formula & space group & system & functional & remark & result & measured \\
\hline
In3AlN4 & Pm & - & DFT-PBE & - & average distance from the In site to its 4 nearest neighbors 2.174 Å & - \\
brookite TiO2 & Pbca & -4.5% biaxial strain in the (001) plane, other dimensions held & GFN1-xTB (tight binding) & - & calculated lowest direct band-gap energy E$_{dir}$ 2.092 eV & unstrained TiO2 (brookite, Pbca): band gap = 3.2 eV \\
Mo2 Si8 Ta1 W1 & Pmmm, orthorhombic & ε$_{biax}$ = +1.5% in the (100) plane & DFT-r2SCAN & - & unit-cell parameter a 3.182 Å; b 6.551 Å; unit-cell edge length c 8.022 Å; density ρ 7.758 g/cm3; ⟨d$_{NN}$⟩ 2.627 Å; shortest Si–X distance (X in the first shell) 2.601 Å & - \\
As1 Ga2 N1 & P3m1, trigonal & - & PET-MAD-S 1.6 (machine-learned potential) & - & formation energy from the elements -0.20 eV/atom & - \\
Al4 Cu2 Ir1 Ni3 & P3m1, trigonal & - & DFT-PBEsol & - & density ρ 7.417 g/cm3; ⟨d$_{NN}$⟩ 2.391 Å; unit-cell parameter a 3.992 Å; unit-cell edge length c 9.785 Å; average distance from the Ir site to its 11 nearest neighbors 2.595 Å & - \\
Ag1 Co1 Cu2 & P2/m, monoclinic & - & DFT-PBE & - & density of states within about 0.2 eV of the Fermi energy 0.840 states/eV per atom; mean magnitude of the group velocity on the Fermi surface 2.965 10⁵ m/s; degree of spin polarisation around E$_{F}$ -63.17 %; maximum atom-resolved spin moment 1.559 Bohr magnetons & - \\
HfNb4C2N3 & R3m & at 8 GPa & PET-OMat-S (machine-learned potential) & - & atomic volume 11.1 Å³/atom & - \\
F4 Li1 Mg1 Rb1 & P4/mmm, tetragonal & under an applied pressure of 2 GPa & DFT (LDA) & - & calculated lowest direct band-gap energy E$_{dir}$ 5.592 eV & - \\
In5P2As3 & Imm2 & +1% biaxial strain in the (010) plane & DFT-r2SCAN & - & atomic volume 27.7 Å³/atom & - \\
N3 Ti2 Zr1 & C2/m, monoclinic & C2/m ordering & DFT-r2SCAN & - & density ρ 6.078 g/cm3; ⟨d$_{NN}$⟩ 2.144 Å; unit-cell parameter a 5.355 Å; b 9.281 Å; unit-cell edge length c 5.341 Å; lattice parameter β (conventional cell) 109.5 deg & - \\
YAl3Ga2N6 & P3m1 & -2.4% biaxial strain in the (0001) plane & revPBE & - & calculated lowest direct band-gap energy E$_{dir}$ 0.846 eV & - \\
Al1 La3 O6 & P3m1, trigonal & - & MACE-MPA-0 (machine-learned potential) & - & frequency of the lowest Γ-point optical mode (negative values denote imaginary frequencies) -221.1 cm⁻¹ & - \\
C5 Mo1 Nb2 Ta2 & R-3m, rhombohedral & - & DFT-PBEsol & - & density of states within about 0.2 eV of the Fermi energy 0.399 states/eV per atom & - \\
Si9 Sn1 & I-4m2, tetragonal & - & MACE-MPA-0 (machine-learned potential) & - & formation energy from the elements 0.06 eV/atom & - \\
Pd3 Pt1 Si4 & Pm, monoclinic & ε$_{biax}$ = +3.6% in the (010) plane, all other strains zero & DFT-r2SCAN & - & density of states within about 0.2 eV of the Fermi energy 0.275 states/eV per atom; ΔE vs. the undeformed cell 41.26 meV per atom; mean biaxial stress (tension positive) 11.07 GPa & - \\
trigonal selenium & P3$_{2}$21, trigonal & under an applied pressure of 1.5 GPa & r2SCAN+D3(BJ) & - & atomic volume 24.7 Å³/atom & Se (P3221) at ambient pressure: volume = 27.10 Å³/atom (diffraction) \\
Hf1 S4 Sn1 & Cmmm, orthorhombic & - & DFT-PBE & - & unit-cell parameter a 8.559 Å; b 8.712 Å; unit-cell edge length c 3.763 Å; density ρ 5.035 g/cm3; ⟨d$_{NN}$⟩ 2.523 Å; shortest Sn–X distance (X in the first shell) 2.533 Å & - \\
As4 Nb5 & I4/m, tetragonal & - & DFT-PBE & - & density of states within about 0.2 eV of the Fermi energy 0.422 states/eV per atom & - \\
Ru2PtNi & P4/mmm & +2.4% uniaxial strain along [100], other dimensions held & DFT-PBEsol & - & ⟨d$_{NN}$⟩ 2.652 Å; shortest Pt–X distance (X in the first shell) 2.652 Å; longest Pt bond length in the first coordination shell 2.691 Å & - \\
AlN & - & sheet, +0.8% biaxial strain in its plane & DFT-PBE & - & electron affinity 2.50 eV & - \\
layered LiNiO2 & R-3m & +1.5% biaxial strain in the (0001) plane, other dimensions held & PW91 & doubtful: the average over energy may be far from the value at the Fermi level itself, and can even change the other way & density of states within about 0.2 eV of the Fermi energy 0.592 states/eV per atom & - \\
Ga1 In3 Sb4 & P3m1, trigonal & - & SCAN & doubtful & density of states within about 0.2 eV of the Fermi energy 0.026 states/eV per atom & - \\
Li2 Nb1 O6 Ta1 & R3, rhombohedral & ε$_{biax}$ = -1.5% in the (11-20) plane & DFT-PBEsol & - & conduction-band effective mass 1.02 m0 & - \\
Ga4 S3 Se1 & - & sheet, -1.6% in-plane uniaxial strain perpendicular to the shortest lattice vector & HSE06@PBE & doubtful & electron affinity 3.43 eV & - \\
SnSi4C5 & R3m & +1.5% biaxial strain in the (0001) plane & PET-OMAD-S+D3(BJ) (machine-learned potential) & - & atomic volume 11.5 Å³/atom & - \\
B1-molybdenum mononitride & Fm-3m, cubic & - & DFT-r2SCAN & - & density of states within about 0.2 eV of the Fermi energy 0.840 states/eV per atom; mean magnitude of the group velocity on the Fermi surface 5.959 10⁵ m/s & - \\
As2 Ca1 Mg2 & P-3m1, trigonal & - & WC & - & elastic stiffness c33 87.93 GPa; elastic stiffness c44 42.72 GPa; Hill-averaged Poisson ratio 0.214; polycrystalline P-wave velocity 5.522 km s⁻¹; shear sound speed (polycrystalline) 3.330 km s⁻¹; Debye temperature derived from elastic moduli 384.3 K & - \\
HfZr5N6 & P2/m & - & optB86b-vdW & doubtful: it includes the strain energy of another functional's geometry & formation energy from the elements -1.99 eV/atom & - \\
pyrite-type palladium disulfide & - & - & MACE-MPA-0 (machine-learned potential) & - & atomic volume 17.4 Å³/atom & PdS2 (Pbca): volume = 18.99 Å³/atom (diffraction) \\
Al1 La2 Lu1 O6 & Cm, monoclinic & - & DFT-PBE & - & conduction-band effective mass 0.47 m0 & - \\
Ag2 Cu3 Ni1 Sn2 & Amm2, orthorhombic & ε$_{biax}$ = -2% in the (001) plane & DFT-PBEsol & doubtful & ΔE vs. the undeformed cell 6.052 meV per atom & - \\
TaMoCo6 & P4/mmm & +4.5% biaxial strain in the (001) plane & DFT (LDA) & - & density of states within about 0.2 eV of the Fermi energy 1.061 states/eV per atom; degree of spin polarisation around E$_{F}$ -19.86 %; maximum atom-resolved spin moment 0.524 Bohr magnetons & - \\